{"compound": "FeCrB7C", "space_group": "No. 6", "method": "DFT-PBE", "density of states within about 0.2 eV of the Fermi energy [states/eV per atom]": 0.376}
{"compound": "RuO4 (ruthenium(VIII) oxide)", "space_group": "No. 15", "system": "+0.8% uniaxial deformation along [001]", "method": "PET-OMAD-S+D3(BJ) (machine-learned potential)", "strain energy [meV/atom]": 0.096, "uniaxial stress (tension positive) [GPa]": 0.200}
{"compound": "NaZnCO3F", "space_group": "No. 187", "system": "at a pressure of 4 GPa", "method": "DFT-r2SCAN", "cell volume per atom [A^3/atom]": 10.7}
{"compound": "TiCoNi2Al2", "space_group": "No. 156", "system": "biaxially strained by +1% in the (0001) plane", "method": "DFT-PBE", "lattice strain perpendicular to the (0001) planes [%]": -0.566}
{"compound": "α-gallium(III) oxide", "space_group": "No. 167", "system": "at a pressure of 1.5 GPa", "observed": "Ga2O3 (C2/m) at ambient pressure: volume 10.44 Å³/atom (273 K, diffraction)", "method": "PET-MAD-S 1.6 (machine-learned potential)", "cell volume per atom [A^3/atom]": 9.6}
{"compound": "YbMg2Sb2", "space_group": "P-3m1", "system": "+0.75% biaxial strain in the (0001) plane", "method": "DFT-PBEsol", "lattice strain perpendicular to the (0001) planes [%]": -0.452}
{"compound": "PbGe2SnTe5", "space_group": "No. 156", "system": "P3m1-ordered, unlike-pair fraction 10%", "method": "MS2", "calculated bandgap [eV]": 0.00}
{"compound": "Y3Sc2InN6", "space_group": "No. 8", "system": "biaxially strained by -0.75% in the (010) plane", "method": "DFT-PBEsol", "electron effective mass m* [m_e]": 0.32}
{"compound": "CsCl-type AgZn", "system": "-1% uniaxial deformation along [111]", "observed": "unstrained AgZn (Pm-3m): volume 15.72 Å³/atom (diffraction)", "method": "DFT (LDA)", "cell volume per atom [A^3/atom]": 14.6}
{"compound": "Hg2AsBr", "space_group": "No. 166", "method": "MACE-MPA-0 (machine-learned potential)", "single-crystal elastic constant C11 [GPa]": 54.61, "single-crystal elastic constant C12 [GPa]": 42.42, "single-crystal elastic constant C13 [GPa]": 33.71, "single-crystal elastic constant C33 [GPa]": 51.60, "single-crystal elastic constant C44 [GPa]": 4.77}
{"compound": "WSSe", "space_group": "P-3m1", "method": "GFN1-xTB (tight binding)", "single-crystal elastic constant C33 [GPa]": 65.89, "single-crystal elastic constant C44 [GPa]": 13.04, "ν_H": 0.238}
{"compound": "Mo2SSe3", "space_group": "No. 156", "method": "rev-vdW-DF2", "cell volume per atom [A^3/atom]": 19.6}